* Cr₅Te₄ (#87): MACE-MPA-0 (machine-learned potential) average volume per atom 20.4 Å³ per atom
* Mg₂TiO₄ (#74): MACE-MPA-0 (machine-learned potential) average volume per atom 11.1 Å³ per atom
* La₄Ti₃O₁₂ (#148), -0.8% equibiaxial strain in (0001): DFT (PBEsol) (remark: doubtful) hole effective mass m_h* harmonically averaged over directions 1.355 m_e
* Cd₃Be₂Se₅ (#44): r2SCAN meta-GGA Debye temperature from elastic constants 251.5 K
* SrTiN₂O₈ (#15), -3.6% equibiaxial strain in (100): r2SCAN meta-GGA average volume per atom 11.0 Å³ per atom
* ordered Ge₀.₈Si₀.₂C (#8): revTPSS (remark: doubtful: it includes the strain energy of another functional's geometry) E_form 0.49 eV/atom
* Sr₃Ga₃Ge₂TaO₁₄ (#150): HSE06 hybrid DFT lattice parameter a 8.417 Å, unit-cell edge length c 5.119 Å, mass per unit volume 5.405 g/cc, average distance from each atom to its closest neighbor 1.891 Å, minimum first-shell distance around Ge 1.711 Å, distance from germanium to the furthest atom in its first coordination sphere 1.765 Å
* RuCo₂PtRh₂Al₆ (#25): DFT (PBEsol) N(E) within ~0.4 eV of E_F 0.346 states/eV per atom
* YAu₃B₂ (#191): v2-sregTM N(E) within ~0.2 eV of E_F 0.544 states/eV per atom
* LuCoGa₅ (#123): mBEEF N(E) within ~0.2 eV of E_F 0.271 states/eV per atom
* Ba₂Ag₄InGe₃ (#115): DFT (PBEsol) (remark: without LO-TO splitting) highest optical phonon frequency at Γ 175 cm-1
* L12 LaPd₃ (#221): MACE-MPA-0 (machine-learned potential) average volume per atom 19.2 Å³ per atom; vs measured: volume 18.89 Å³/atom (diffraction)
* KCdFBrCl (Pm), Pm order with 43% unlike pairs: r2SCAN meta-GGA energy difference ΔE with respect to the Pm arrangement having 57% dissimilar-atom pairs 1.569 meV per atom
* H₂TeNF₅ (#4), at p = 1.5 GPa: GW (G0W0@HSE06) calculated lowest direct bandgap 7.018 eV
* BeCdPb₂As₄ (#82): PET-OMAD-S (machine-learned potential) average volume per atom 26.0 Å³ per atom
* VPtSe₂Te₂ (#156): r2SCAN+D3(BJ) E_form -0.50 eV/atom
* MgZnInAl2 (I4mm): r2SCAN meta-GGA N(E) within ~0.2 eV of E_F 0.235 states/eV per atom
* Pd₇Pb (#225): EAM (force field) v_L (polycrystal) 3.748 km s⁻¹, transverse elastic wave velocity in the polycrystal 1.351 km s⁻¹, Debye temperature from elastic constants 179.9 K
* C₆H₄F₄I₂N₂ (#2): r2SCAN+D3(BJ) calculated lowest direct bandgap 3.492 eV
* ErTiSi (#129), +2.4% equibiaxial strain in (110): DFT (PBEsol) ε_zz (z normal to the (110) plane) -1.113 %
* V2CoMg (F-43m): DFT-LDA (remark: doubtful: it includes the strain energy of another functional's geometry) E_form 0.30 eV/atom
* ZrTi₂C₃ (#71), +3.6% shear, axes [100] and [001]: MS2 N(E) within ~0.2 eV of E_F 0.138 states/eV per atom
* ZrInSn (#63): DFT (PBEsol) average volume per atom 22.1 Å³ per atom
* LaSO (Cmce), -1.2% biaxial strain in the (010) plane: PBEsol+D3(BJ) average volume per atom 18.2 Å³ per atom; vs measured: unstrained LaSO (Cmce): volume 19.43 Å³/atom (diffraction)
* Zn2SnSe4 (I-42m): SevenNet-0 (machine-learned potential) average volume per atom 26.7 Å³ per atom
* IrPt (#141): HSE06 hybrid DFT N(E) within ~0.2 eV of E_F 0.758 states/eV per atom, Fermi velocity averaged over the Fermi surface 6.083 10⁵ m/s
* Ta₁₀Si₆C (#162): revTPSS (remark: doubtful: it includes the strain energy of another functional's geometry) E_form -0.73 eV/atom
* Mg6TiO8 (Fm-3m), -1% uniaxial strain along [001]: PET-OMAD-S (machine-learned potential) average volume per atom 10.0 Å³ per atom
* RhAlCu2 (Pmm2): DFT (PBEsol) E_form -0.26 eV/atom
* W₂VS₃Se₃ (#8): rev-vdW-DF2 average volume per atom 19.0 Å³ per atom
* ordered HgS₀.₁₂₅Se₀.₈₇₅ (#156), lattice fixed to that of Cd₈SSe₇: r2SCAN meta-GGA average distance from each atom to its closest neighbor 2.636 Å, average of the 4 shortest interatomic distances from the Hg site 2.645 Å
* Zr₆MoWN₁₂ (#8), uniaxial strain ε = +1% along [010]: PET-MAD-S 1.6 (machine-learned potential) average volume per atom 12.5 Å³ per atom